Computed values

RhV (Cmmm), -2.25% uniaxial strain along [010], other dimensions held by r2SCAN → mean density of states in a window of roughly ±0.2 eV centred on EF 0.614 states/eV per atom, mean Fermi velocity ⟨vF⟩ 3.081 10⁵ m/s, uniaxial stress σ (positive in tension) -9.165 GPa
LaCuGa3 (I4mm), +2% uniaxial strain along [110], other dimensions held by WC → calculated energy gap 0.00 eV [experiment: unstrained LaCuGa3 (I4mm): band gap = 0 eV (a metal, no gap)]
Ag3Bi2KRb2 (R-3m) by MACE-MPA-0 (machine-learned potential) → wavenumber of the lowest-lying optical phonon at the Brillouin zone centre (negative if imaginary) 30.99 cm-1
Hf3Cu (P4/mmm) by r2SCAN → average volume per atom 19.4 Å³ per atom
HfO8Ru2Ta (C2/m) by MACE-MPA-0 (machine-learned potential) → average volume per atom 11.8 Å³ per atom
Al4Ni2PtW (R3m), +1.5% uniaxial strain along [11-20] by LDA → mean density of states in a window of roughly ±0.2 eV centred on EF 0.561 states/eV per atom
BPbTm3 (Pm-3m) by r2SCAN → average volume per atom 24.8 Å³ per atom
Ga4TeSeS2, sheet, +0.75% uniaxial strain along a shortest lattice vector by HSE06+D3(BJ) (remark: doubtful) → EA 3.68 eV
CsCl-type plutonium telluride by LDA → Debye temperature from elastic constants 206.4 K
In2Pb2Po2S3 (P-3m1) by MS0 (remark: doubtful: it includes the strain energy of another functional's geometry) → formation energy from the elements -0.28 eV atom⁻¹
Mo3S6Se2W (Imm2), at 1 GPa by rev-vdW-DF2 (remark: doubtful) → me* 0.57 m_0
CdI2-type nickel(IV) oxide, -1.5% uniaxial strain along [0001] by DD-r2SCANH → calculated smallest direct gap 2.479 eV
chalcopyrite zinc tin diphosphide by PBE0 → calculated smallest direct gap 2.324 eV [experiment: band gap = 1.6 eV (chalcopyrite, direct, approximate value)]
Ag4O8SiSnZn2 (P1) by HSE06 → average volume per atom 14.2 Å³ per atom
N5Zr4 (I4/m) by SCAN → calculated energy gap 0.00 eV
triplatinum tetroxide (Pm-3n), -1.5% uniaxial strain along [001], other dimensions held by PBEsol → E_strain 3.342 meV/atom, uniaxial stress σ (positive in tension) -5.364 GPa